First-principles data

HSE06 predicts that LaPdSi (No. 187) has a lowest optical-branch frequency at the BZ center (negative for an imaginary mode) of 98.44 cm^-1.

LDA predicts that ZrPtSe3Te (P3m1) has a ΔE<sub>f</sub> of -0.9 eV per atom.

r2SCAN predicts that LaSeCl (No. 62) has an a of 7.646 angstrom, a b of 4.370 angstrom, a c lattice constant of 9.145 angstrom, a density ρ of 5.506 g/cm3, a mean nearest-neighbour distance of 2.990 angstrom and an avg. distance from Se to its 5 NNs of 3.184 angstrom. Experimentally, it has a = 7.606, b = 4.335, c = 9.101 Å (on the paper's own axes).

TASK predicts that CaIrSn (P4/nmm) (+3% biaxial strain in the (001) plane, other dimensions held) has a calculated E<sub>g</sub> of 0.0 eV.